Crystal; Symmetry; System; Theory; Result; expt.
MgZn₅S₆; Cm; neutral S vacancy (site 1 of 6), 36-atom cell; B3LYP; "theoretical maximum gap around the Fermi energy 3.514 eV; theoretical E_LUMO − E_HOMO 3.514 eV"; -
lead chloride; Fm3̄m; neutral interstitial Cu, 24-atom cell; r²SCAN; "theoretical maximum gap around the Fermi energy 0.664 eV; theoretical E_LUMO − E_HOMO 0.652 eV"; undoped PbCl2 (orthorhombic, Pnma): band gap = 4.86 eV (5 K, from n=1 and n=2 excitons, assumed hydrogenic, exciton series)
Rb₃TaO₈; I4̄2m; neutral O vacancy (site 1 of 2), 24-atom cell; HSE06@PBE; "theoretical maximum gap around the Fermi energy 5.352 eV; theoretical E_LUMO − E_HOMO 5.352 eV"; -
palladium(II) bromide; C2/c; Te dopant on a Br site, 4.17% Te; HSE06@PBE; "theoretical maximum gap around the Fermi energy 1.059 eV; theoretical E_LUMO − E_HOMO 1.059 eV; total magnetic moment per cell 1 Bohr magnetons; largest single-site spin moment (m_max) 0.224 Bohr magnetons"; -
SnSSe; C2; -; LAK; "theoretical maximum gap around the Fermi energy 1.087 eV; theoretical E_LUMO − E_HOMO 1.087 eV"; SnSSe (alloy, P-3m1): band gap = 1.59 eV (nanostructure, diffuse reflectance)
rock salt rubidium bromide; -; neutral Br self-interstitial, 32-atom cell; GGA-PBEsol; "theoretical maximum gap around the Fermi energy 3.607 eV; theoretical E_LUMO − E_HOMO 0.000 eV"; undoped RbBr (rocksalt, Fm-3m): band gap = 7.4 eV
Si2GeSn; P-4m2; Pb substituting for Sn, under +2.4% of biaxial strain in the (001) plane, 25% Pb; HSE06; "theoretical maximum gap around the Fermi energy 0.567 eV; theoretical E_LUMO − E_HOMO 0.567 eV"; -
Al6As5Sb; P3m1; -; r²SCAN0; "theoretical maximum gap around the Fermi energy 2.151 eV; theoretical E_LUMO − E_HOMO 2.151 eV"; -
mercury indium sulfide; I4₁/amd; Sn dopant on an In site, 1 in 8; LDA; "theoretical maximum gap around the Fermi energy 0.281 eV; theoretical E_LUMO − E_HOMO 0.000 eV"; undoped HgIn2S4 (spinel, Fd-3m): band gap = 2.0 eV
Cs₃ScV₂O₈; P3̄m1; neutral O vacancy (4-fold site), 28-atom cell; r²SCAN0; "theoretical maximum gap around the Fermi energy 2.778 eV; theoretical E_LUMO − E_HOMO 2.389 eV"; -
rock salt scandium nitride; Fm3̄m; -; r²SCAN; "theoretical maximum gap around the Fermi energy 0.335 eV; theoretical E_LUMO − E_HOMO 0.335 eV"; band gap = 0.9 eV
TiSiC₂; P3m1; -; GGA-PBE; "theoretical maximum gap around the Fermi energy 1.032 eV; theoretical E_LUMO − E_HOMO 1.032 eV"; -